compound & symmetry & system & functional & volume [Å³ per atom] & experiment \\
\hline
LiHNb2O6 & R3, #146 & - & PBE & 10.0 & - \\
β-tin Si & I41/amd & -1.2% uniaxial strain along [110] & r2SCAN & 15.1 & unstrained Si (Fd-3m): volume 20.02 Å³/atom (300 K, diffraction) \\
Pt2GeNi & Pmn2_1, #31 & - & PBE & 15.3 & - \\
AlSb & F-43m & - & r2SCAN & 29.4 & volume 28.86 Å³/atom (diffraction) \\
MgMn6Sn6 & P6/mmm, #191 & spins antiparallel between neighbouring (10-11) planes & r2SCAN & 19.6 & - \\
ordered Mg0.5Zn0.5O & Pm, #6 & - & MACE-MPA-0+D3(BJ) (machine-learned potential) & 12.0 & - \\
matlockite-type yttrium oxychloride & - & - & PBE & 17.2 & volume 16.75 Å³/atom (diffraction) \\
ordered In0.5Al0.5Sb & Cm, #8 & - & PET-OMat-S (machine-learned potential) & 26.1 & - \\